First-principles data

beta-potassium tetrahydridoborate | BEEF-vdW, with its ensemble's spread | energy of formation: -0.41 eV per atom [experiment: KBH4 (Fm-3m): formation enthalpy -0.3953 eV/atom (298 K, solution calorimetry)]
L12-ordered Fe3Pt | r²SCAN | energy of formation: -0.15 eV per atom
Re2Al [I4/mmm] | BEEF-vdW, with its ensemble's spread | energy of formation: -0.25 eV per atom
Cs2SO4 (cesium sulphate) [Pnma] | RPBE | energy of formation: -1.72 eV per atom [experiment: formation enthalpy -339.38 kcal/mol (298 K)]
Rb3Sb2Br9 [P-3m1] | optB88-vdW | energy of formation: -1.19 eV per atom
Cs2HfF6 (caesium hexafluorohafnate) [P-3m1] | revPBE+D3 | energy of formation: -3.42 eV per atom
Cs2ZnGe3Se8 [P212121] | PBE0 | energy of formation: -0.76 eV per atom
marcasite-type ruthenium diphosphide | vdW-DF-cx | energy of formation: -0.66 eV per atom
YAg2 [I4/mmm] | B3LYP | energy of formation: -0.40 eV per atom [experiment: formation enthalpy -79.8 kJ/mol (high-temperature direct synthesis calorimetry)]
α-caesium lead chloride | HSE06, corrected for spin-orbit coupling | energy of formation: -1.55 eV per atom
wurtzite silver monoiodide | r²SCAN, corrected for spin-orbit coupling | energy of formation: -0.29 eV per atom [experiment: formation enthalpy -62 kJ/mol (hexagonal, 298 K)]
BaNiF4 (barium nickel tetrafluoride) [Cmc21] | PBE+D3 | energy of formation: -2.83 eV per atom
CaV2O6 (calcium metavanadate) [C2/m] | rev-vdW-DF2 | energy of formation: -2.75 eV per atom [experiment: formation enthalpy -2329.3 kJ/mol (single crystal, 298 K)]
KSbSe2 [P-1] | r²SCAN, corrected for spin-orbit coupling | energy of formation: -0.81 eV per atom
IrGe [Pnma] | r²SCAN-L | energy of formation: -0.30 eV per atom [experiment: formation enthalpy -66.2 kJ/mol (by direct synthesis calorimetry)]
Sn2Ta2O7 [Fd-3m] | LAK | energy of formation: -2.44 eV per atom